1. Ni3Sn [I4/mmm]: DFT-HSE06 DOS near EF (about ±0.2 eV) 0.359 states/eV per atom, Fermi velocity averaged over the Fermi surface 6.971 10⁵ m/s
2. La4PAsSb2 [P2/m], uniaxial [001] strain of -1%: DFT-PBEsol DOS near EF (about ±0.2 eV) 0.146 states/eV per atom, strain-induced change in total energy 0.670 meV atom⁻¹, σ (uniaxial, tension positive) -0.732 GPa
3. zinc-blende BP: AFQMC cohesive energy 5.260 eV per atom; vs measured: cohesive energy = 984 kJ/mol (heats of formation)
4. InGaB2P4 [Amm2]: DFT-r2SCAN (remark: without LO-TO splitting) highest phonon wavenumber at q = 0 (without LO–TO splitting) 667 cm⁻¹
5. LiCu2Si [Fm-3m], at 10 GPa: DFT-PBEsol (remark: without LO-TO splitting) highest phonon wavenumber at q = 0 (without LO–TO splitting) 493 cm⁻¹
6. CaAu2Si2 [Fmmm]: HSEsol DOS near EF (about ±0.4 eV) 0.239 states/eV per atom
7. NaAg2AlF6 [Fm-3m]: DFT-r2SCAN (remark: doubtful) directional harmonic mean hole mass ⟨1/mh*⟩⁻¹ 3.505 m₀
8. InGa5Al2As8 [R3m]: DFT-PBEsol GH 39.19 GPa, Young's modulus E in the Hill approximation 98.51 GPa, c11 126.2 GPa, c12 40.99 GPa, c13 34.09 GPa, c33 137.3 GPa
9. Mg3CdS4 [P-43m], uniaxial [001] strain of -1.5%: DFT-r2SCAN min. optical phonon freq. at Γ (imag. as negative) 82.46 cm⁻¹, average κL at 300 K 12.34 W/m·K, lattice thermal conductivity perpendicular to the c axis at 300 K 12.37 W/m·K, κph ∥ c at 300 K 12.29 W/m·K, direction-averaged lattice contribution to the thermal conductivity at 300 K with every element isotopically pure 12.78 W/m·K
10. Ba3W2O9 [R-3m]: r2SCAN+D3(BJ) (remark: doubtful: it includes the strain energy of another functional's geometry) E_f -2.96 eV per atom
11. Ca3S2Se [P-3m1], under biaxial strain of -2.4% in the (10-10) plane: DFT-r2SCAN calculated direct band gap 3.163 eV
12. HgCd5S2Te4 [P3m1]: SOGGA atomic volume 30.6 Å^3/atom
13. Sn2NbS3Se3 [P3m1], at 2 GPa: HSE06+D3(BJ) atomic volume 20.8 Å^3/atom
14. NiN [F-43m]: SOGGA atomic volume 9.6 Å^3/atom
15. HfPt3S8 [P-3m1], under biaxial strain of -1.5% in the (0001) plane: MACE-MPA-0+D3(BJ) (machine-learned potential) strain-induced change in total energy 5.523 meV atom⁻¹, mean in-plane stress (negative in compression) -3.104 GPa
16. AgHg2InSe3S [Cm]: DFT-HSE06 CBM effective mass 0.05 m₀
17. InScGe2O7 [C2]: MACE-MPA-0+D3(BJ) (machine-learned potential) (remark: without LO-TO splitting) highest phonon wavenumber at q = 0 (without LO–TO splitting) 913 cm⁻¹
18. beta-Sn [I41/amd]: DFT-PBEsol bulk resistivity at room temperature 9.9 micro-ohm cm; vs measured: resistivity = 11 μΩ cm (body-centered tetragonal, 293 K)
19. CaInAlSe4 [I-4]: DFT-PBEsol atomic volume 27.5 Å^3/atom
20. antiperovskite Ca3SnO [Pm-3m], +1.5% biaxial strain in the (111) plane: rev-vdW-DF2 atomic volume 23.1 Å^3/atom; vs measured: unstrained Ca3SnO (Pm-3m): volume = 22.59 Å³/atom (diffraction)
21. Cd3HgSTe3 [P3m1], -0.5% uniaxial strain along [11-20]: DFT-r2SCAN (remark: without LO-TO splitting) highest phonon wavenumber at q = 0 (without LO–TO splitting) 264 cm⁻¹
22. ZnGa2Te4 [R-3m]: DFT-r2SCAN (remark: doubtful: it includes the strain energy of another functional's geometry) E_f -0.36 eV per atom
23. Ti5VAu2 [P-4m2]: DFT-r2SCAN phonon-limited in-plane resistivity ρab at 300 K 33.25 micro-ohm cm, phonon-limited resistivity along the c axis at 300 K 54.01 micro-ohm cm, electron-phonon coupling strength λ 0.315, 300 K electron mean free path 4.670 nm
24. Zr3TiZn2N2 [Pm]: optPBE-vdW DOS near EF (about ±0.4 eV) 0.524 states/eV per atom, ΔE_mix vs. R-3m Ti2ZnN and R-3m Zr2ZnN 15.79 meV atom⁻¹